Simulation summary

HSEsol gives Au2Ge2BiSb [Pm] (+1% uniaxial strain along [001]) (remark: doubtful: it relaxed to a cell whose proportions differ from the given one's by over 8%) a volume of 22.1 Å³/atom.
GFN1-xTB (tight binding) predicts that Ga$_4$AlP$_4$As [Imm2] (+0.8% biaxial strain parallel to (010)) has a volume of 22.7 Å³/atom.
LAK predicts that Sc$_2$InY$_2$N$_5$ [I4mm] has a volume of 13.4 Å³/atom.
HSE03 gives SrLuCuS$_3$ [Cmcm] a volume of 21.3 Å³/atom. Experimentally, SrLuCuS3 (Cmcm) has a volume of 21.15 Å³/atom (298 K, diffraction).
SCAN+rVV10 predicts that CaMg$_2$NSb [P4/mmm] has a volume of 18.4 Å³/atom.
r2SCAN+SOC predicts that TaAl$_4$ [R$\bar{3}$m] has a volume of 16.6 Å³/atom.
PBEsol+D3(BJ) predicts that CaS$_2$ [Immm] has a volume of 21.6 Å³/atom.
GGA-PBEsol gives GaAl$_6$BN$_8$ [P$\bar{4}$m2] a volume of 9.9 Å³/atom.
PET-MAD-S 1.6 (machine-learned potential) predicts that PdCl$_4$ [I4$_1$md] has a volume of 22.7 Å³/atom.
M06-SX predicts that Sr$_2$AuP [R$\bar{3}$m] has a volume of 32.1 Å³/atom.
HSE06 predicts that NiRu [P4/mmm] has a volume of 11.9 Å³/atom.
LDA predicts that MgCdZn$_3$Se$_5$ [Imm2] has a volume of 23.5 Å³/atom.
r²SCAN gives HfTiZrSn [P4mm] a volume of 20.9 Å³/atom.
HSE06 gives MgCd$_5$S$_2$Te$_4$ [P3m1] (at a pressure of 1.5 GPa) a volume of 30.5 Å³/atom.
GGA-PBEsol gives SrC$_6$ [R$\bar{3}$m] a volume of 11.3 Å³/atom.
optB88-vdW predicts that HfWSe$_2$Te$_2$ [P$\bar{6}$m2] has a volume of 25.4 Å³/atom.
LDA predicts that D022 NbAl3 [I4/mmm] has a volume of 15.4 Å³/atom.
PBEsol+D3(BJ) predicts that Au2BrI [P42cm] has a volume of 26.9 Å³/atom.
HSE06+D3(BJ) predicts that ZrTiPtS$_6$ [P3m1] has a volume of 19.0 Å³/atom.
rMS-RPBEl predicts that Ti3Fe2Zn [P4/mmm] (at 2.5 GPa) has a volume of 13.4 Å³/atom.
N12 gives Sc$_2$VC$_2$ [C2/c] a volume of 13.0 Å³/atom.
SevenNet-0 (machine-learned potential) gives MgMn$_3$AuSn [R3m] (remark: not the ground state; doubtful: it relaxed to a cell whose proportions differ from the given one's by over 8%) a volume of 17.8 Å³/atom.
SOGGA predicts that Ruddlesden-Popper Ba2ZrO4 [I4/mmm] has a volume of 16.5 Å³/atom. When Ba2ZrO4 (I4/mmm) is measured, the volume is 17.16 Å³/atom (diffraction).
MS-PBEl predicts that IrGe$_2$ [I4/mcm] has a volume of 15.6 Å³/atom.